When YSc2In2N5 in Imm2 is calculated with PBEsol (remark: doubtful: it includes the strain energy of another functional's geometry), the formation energy is -1.1 eV/atom.
We ran r2SCAN on Cs4RhPtF12 in P-3m1 (remark: doubtful: it includes the strain energy of another functional's geometry) and found that its formation energy is -2.4 eV/atom.
When ThAu2Ge2 in P4/nmm is calculated with r2SCAN, the formation energy is -0.5 eV/atom.
We ran r2SCAN on Pb2TiHfO6 in P4/mmm and found that its formation energy is -2.7 eV/atom.
When Sn5CdO6 in P4mm is calculated with r²SCAN+D3(BJ), the formation energy is -1.3 eV/atom.
We ran PBEsol on Ag2Ga2SeS3 in P1 (P1 order with 50% unlike pairs) and found that its formation energy is -0.4 eV/atom.
We ran PET-MAD-S 1.6 (machine-learned potential) on AlPN2 in P-6m2 (remark: doubtful: it includes the strain energy of another functional's geometry) and found that its formation energy is 0.0 eV/atom.
When AuCuPb4Sn4 in C2 is calculated with PBEsol, the formation energy is 0.0 eV/atom.
When Cr2WVN4 in P3m1 is calculated with PBE (remark: doubtful: it includes the strain energy of another functional's geometry), the formation energy is -0.6 eV/atom.
We ran AM05 on Al2GaP2As in Cm and found that its formation energy is -0.4 eV/atom.
We ran LAK on Fe5Mn3Pt2 in R-3m (remark: doubtful: it includes the strain energy of another functional's geometry) and found that its formation energy is 0.1 eV/atom.
Experiment gives ZrO2 (phase not stated) a formation enthalpy of -1097 kJ/mol (298 K). We ran MACE-MPA-0 (machine-learned potential) on ZrO2 (zirconium dioxide) in Pnma and found that its formation energy is -3.4 eV/atom.
We ran MACE-MPA-0 (machine-learned potential) on Sc5SbSe4Te5 in Cm and found that its formation energy is -1.2 eV/atom.
When YNbInC in P6_3mc is calculated with r2SCAN, the formation energy is -0.6 eV/atom.
We ran PBE on GaAl3S6 in R3 and found that its formation energy is -0.9 eV/atom.
We ran PBEsol on CsRbGeBr3I3 in C2 and found that its formation energy is -1.1 eV/atom.
We ran MACE-MPA-0 (machine-learned potential) on Pb3HfZrNbO9 in P3m1 and found that its formation energy is -2.5 eV/atom.
We ran r2SCAN on Pb3HfSn2O9 in P4/mmm (remark: doubtful: it includes the strain energy of another functional's geometry) and found that its formation energy is -2.0 eV/atom.
We ran r2SCAN on SrAl2HfO6 in R32 and found that its formation energy is -3.3 eV/atom.
As measured, YTaO4 (M' monoclinic, P2/c) has a formation enthalpy of -2067 kJ/mol, or -3.571 eV/atom (powder, 298 K, oxide melt solution calorimetry with literature oxide enthalpies). We ran PBEsol on YTaO4 in P-4m2 and found that its formation energy is -3.1 eV/atom.
When TiWCo4 in F-43m is calculated with PW91 (remark: doubtful: it includes the strain energy of another functional's geometry), the formation energy is -0.1 eV/atom.
We ran rSCAN on GaAlAsSb in R3m and found that its formation energy is -0.3 eV/atom.
When TaGaF5 in Immm is calculated with LDA (remark: doubtful: it relaxed to a cell whose proportions differ from the given one's by over 8%), the formation energy is -2.4 eV/atom.
When Cd3Sn2ZnO6 in P4mm is calculated with LDA, the formation energy is -1.0 eV/atom.